Calculated properties

At the PBE+D3(BJ) level, t-selenium (at 0.5 GPa) shows an atomic volume of 23.9 A^3/atom. In the lab, Se (P3121) at ambient pressure shows a volume of 26.10 Å³/atom (diffraction). According to rev-vdW-DF2, hexagonal gallium nitride [#194] has an atomic volume of 15.8 A^3/atom. In the lab, GaN (P63mc) shows a volume of 11.52 Å³/atom (diffraction). According to DFT (r2SCAN), rhombohedral AlIn4As5 [#160] has an E_form of -0.42 eV atom⁻¹. According to PBEsol+U, cubic MoWO6 [#225] has a softest optical mode frequency at q = 0 (negative if unstable) of -328.7 cm^-1. At the DFT-PBE level, cubic potassium hexachlororhenate [#225] (constrained to the K2ReBr6 lattice) shows a magnetization M of 0.33 μ_B/atom. At the rev-vdW-DF2 level, orthorhombic HgPNI2 [#38] (at 1 GPa) shows a maximum distance from I to its first-shell neighbors of 3.014 Å and a relative volume change of -7.584 %. According to DFT-PBE, rhombohedral ZnHgSTe [#160] (at 6 GPa) has a softest optical mode frequency at q = 0 (negative if unstable) of 24.53 cm^-1. According to DFT (r2SCAN), rutile vanadium dioxide [#136] has a DOS near E_F (about ±0.2 eV) of 0.432 states/eV per atom, a spin polarization near the Fermi level of 100 % and a highest spin magnetic moment among all atomic sites of 1.107 Bohr magnetons.